Simulation summary

PET-MAD-S 1.6 (machine-learned potential) gives HfSi4C5 in P3m1 a min. optical phonon freq. at Γ (imag. as negative) of 56.11 1/cm.
optB88-vdW gives B20 FeSi a min. optical phonon freq. at Γ (imag. as negative) of 217.7 1/cm.
SevenNet-l3i5 (machine-learned potential) gives trigonal Ag₂GeO₄Pb in P-3m1, trigonal a min. optical phonon freq. at Γ (imag. as negative) of 21.62 1/cm.
PET-OMat-S (machine-learned potential) gives rhombohedral MoNi in R-3m, rhombohedral a min. optical phonon freq. at Γ (imag. as negative) of 104.5 1/cm.
PBE+D3(BJ) predicts that CdI2-type Br₂Mg (biaxial ε_∥ = -1%, (0001) plane) has a min. optical phonon freq. at Γ (imag. as negative) of 93.53 1/cm, a direction-averaged optical dielectric constant of 3.457 and a long-wavelength refractive index n_∞ averaged over polarisation directions of 1.859.
SCAN gives a 2D sheet of Se₂W a min. optical phonon freq. at Γ (imag. as negative) of 182.4 1/cm.
DFT (r2SCAN) predicts that a sheet of PtTe has a min. optical phonon freq. at Γ (imag. as negative) of 86.80 1/cm.
DFT (r2SCAN) predicts that hcp Rh (P = 6 GPa) has a min. optical phonon freq. at Γ (imag. as negative) of 158.1 1/cm.
DFT (PBE) gives orthorhombic GeSi in Pmna, orthorhombic (shear strain of +3% between the [100] and [010] directions) a min. optical phonon freq. at Γ (imag. as negative) of 72.15 1/cm.
SevenNet-l3i5 (machine-learned potential) gives rhombohedral AlSnTi₄W₂ in R-3m, rhombohedral a min. optical phonon freq. at Γ (imag. as negative) of 65.86 1/cm.
DFT (LDA) predicts that InAlSb2 in P-4m2 (-2.25% biaxial strain in the (001) plane, other dimensions held) has a min. optical phonon freq. at Γ (imag. as negative) of 37.79 1/cm.
MACE-MPA-0 (machine-learned potential) predicts that monoclinic CO₈Si₃ in C2, monoclinic has a min. optical phonon freq. at Γ (imag. as negative) of 54.12 1/cm.
MACE-MPA-0 (machine-learned potential) gives Nb4As2O in P-6m2 a min. optical phonon freq. at Γ (imag. as negative) of -29.61 1/cm.
DFT (r2SCAN) gives hexagonal-diamond Ge in P63/mmc (+0.8% uniaxial strain along [11-20]) a min. optical phonon freq. at Γ (imag. as negative) of 51.99 1/cm.
MACE-MPA-0 (machine-learned potential) gives tetragonal Ga₂NP in P-4m2, tetragonal (P = 4 GPa) a min. optical phonon freq. at Γ (imag. as negative) of 107.0 1/cm.
PET-OMAD-S (machine-learned potential) predicts that cubic AuBiI₆K₂ in Fm-3m, cubic has a min. optical phonon freq. at Γ (imag. as negative) of -29.51 1/cm.
DFT (PBEsol) gives trigonal Ga₂InO₆Sc in P-3m1, trigonal a min. optical phonon freq. at Γ (imag. as negative) of 93.37 1/cm.
MACE-MPA-0 (machine-learned potential) predicts that orthorhombic O₆PbSrTi₂ in Amm2, orthorhombic has a min. optical phonon freq. at Γ (imag. as negative) of 20.67 1/cm.
SevenNet-l3i5 (machine-learned potential) predicts that Li4SnH4 in I4/m (remark: doubtful: it relaxed to a cell whose proportions differ from the given one's by over 8%) has a min. optical phonon freq. at Γ (imag. as negative) of 119.6 1/cm.
DFT (PBE) predicts that orthorhombic AlB₄Zr in Pmmm, orthorhombic (biaxial ε_∥ = -1%, (001) plane) has a min. optical phonon freq. at Γ (imag. as negative) of 162.6 1/cm.
DFT (r2SCAN) predicts that trigonal GeSi₂Sn in P3m1, trigonal (P = 4 GPa) has a min. optical phonon freq. at Γ (imag. as negative) of 52.63 1/cm.
DFT (PBEsol) predicts that monoclinic Al₂BiO₆Sc in P2₁/c, monoclinic has a min. optical phonon freq. at Γ (imag. as negative) of -97.66 1/cm.
Stillinger-Weber (force field) predicts that a 2D sheet of MoTe₄W (biaxial in-plane strain ε = +2%) has a min. optical phonon freq. at Γ (imag. as negative) of 87.27 1/cm.
DFT (PBEsol) gives C in Fd-3m (-0.5% uniaxial strain along [110]) a min. optical phonon freq. at Γ (imag. as negative) of 1306 1/cm, a direction-averaged optical dielectric constant of 5.867 and a long-wavelength refractive index n_∞ averaged over polarisation directions of 2.422. In experiments on unstrained C (Fd-3m), the electronic permittivity is 5.7. In experiments on unstrained C (diamond, Fd-3m), the refractive index is 2.41 (at 600 nm).
PET-OMat-S (machine-learned potential) gives orthorhombic Al₂NP in Pmn2₁, orthorhombic a min. optical phonon freq. at Γ (imag. as negative) of 101.0 1/cm.
revPBE gives β-AlLi in Fd-3m, cubic (biaxial ε_∥ = -0.75%, (001) plane) a min. optical phonon freq. at Γ (imag. as negative) of 270.6 1/cm.
DFT (PBE) predicts that PtNiSi in F-43m has a min. optical phonon freq. at Γ (imag. as negative) of 173.3 1/cm.
DFT (PBEsol) predicts that tetragonal Cr₂Tl in I4/mmm, tetragonal (uniaxial strain ∥ [001]: +1.5%, transverse dimensions constant) has a min. optical phonon freq. at Γ (imag. as negative) of 118.2 1/cm.
SevenNet-l3i5 (machine-learned potential) predicts that tetragonal Ba₂O₆SnZr in P4/mmm, tetragonal has a min. optical phonon freq. at Γ (imag. as negative) of 79.41 1/cm.
PET-OMat-S (machine-learned potential) predicts that cubic Cu₃Pt in Pm-3m, cubic has a min. optical phonon freq. at Γ (imag. as negative) of 139.2 1/cm.
PET-MAD-S 1.6 (machine-learned potential) gives orthorhombic FV₂ in Fmmm, orthorhombic a min. optical phonon freq. at Γ (imag. as negative) of 159.3 1/cm.
DFT (PBEsol) gives a sheet of Ge2P2Te (-2.4% biaxial strain in its plane) a min. optical phonon freq. at Γ (imag. as negative) of 11.93 1/cm.